First-principles data

* W2CoCu in Pmm2, orthorhombic, on the lattice of W2CoPt: DFT-LDA electronic DOS in a window of about ±0.2 eV centered on the Fermi energy 0.842 states/eV per atom, Fermi-surface average of vF 3.236 10⁵ m/s
* zinc gallium telluride (ZnGa2Te4) in P-42m, tetragonal, on the lattice of ZnAl2Te4: DFT (PBEsol) calculated energy gap 0.6 eV [lab value: unstrained ZnGa2Te4 (defect chalcopyrite, I-4): band gap = 1.35 eV (298 K, structure assignment uncertain)]
* B2 SrCd: PET-OMAD-S (machine-learned potential) V/N 31 Å³ per atom [lab value: volume = 32.07 Å³/atom (diffraction)]
* 2H-tungsten(IV) selenide, +1.2% shear strain between [11-20] and [1-100]: N12 calculated minimum direct band gap 1.542 eV [lab value: unstrained WSe2 (P63/mmc): smallest direct gap = 1.69 eV (0 K, reflectance of the A exciton)]
* cubic perovskite SrFeO3 in Pm-3m, +4.5% uniaxial strain along [001], other dimensions held: TM electronic DOS in a window of about ±0.2 eV centered on the Fermi energy 0.228 states/eV per atom, DOS spin polarization near EF -23.92 %, highest spin magnetic moment among all atomic sites 2.947 μ_B, strain energy 18.11 meV/atom, uniaxial stress (+ tensile, − compressive) 10.84 GPa [lab value: unstrained SrFeO3 (cubic perovskite, Pm-3m): ordered moment = 2.7 μB (for Fe, spiral order, near-stoichiometric oxygen)]
* Au3AgZn4 in R-3m: OFR2 electronic DOS in a window of about ±0.2 eV centered on the Fermi energy 0.240 states/eV per atom
* dimagnesium silicide (Mg2Si) in P-62m, hexagonal: DFT (PBEsol) ΔEf -0.1 eV/atom [lab value: Mg2Si (Fm-3m): formation enthalpy = -67 kJ/mol]
* pseudocubic cadmium indium selenide: HSE06 hybrid DFT calculated energy gap 1.8 eV [lab value: band gap = 1.51 eV (α, indirect, absorption edge)]